Simulation summary

compound & theory & remark & E_form [eV atom⁻¹] & lab value \\
\hline
beta-InSe & DFT-LDA & doubtful: it includes the strain energy of another functional's geometry & -0.47 & InSe (R3m): formation enthalpy = -0.611 eV per atom (at 298 K) \\